Computed values

trigonal Cs3Sb2Cl9 [P321] was studied in BLYP, where its computed VBM–CBM gap equals 2.71 eV. Experiment gives it an optical gap of 2.86 eV (single crystal, 295 K, UV-vis absorption edge).
CsCuS6 [P-1] was studied in HSE06+D3, where its formation energy per atom equals -0.41 eV/atom.
Rh2O3 [R-3c] (on the r2SCAN structure) was studied in G₀W₀@r2SCAN, where its computed VBM–CBM gap equals 1.62 eV. Experimentally, Rh2O3 (R-3c) has an optical gap of 1.22 eV (Rh2O3-I, corundum, indirect, weak transition near 830 nm, reflectance).
C15 PrPt2 was studied in HSE06+D3, where its volume equals 18.7 A^3/atom. As measured, it has a volume of 19.09 Å³/atom (diffraction).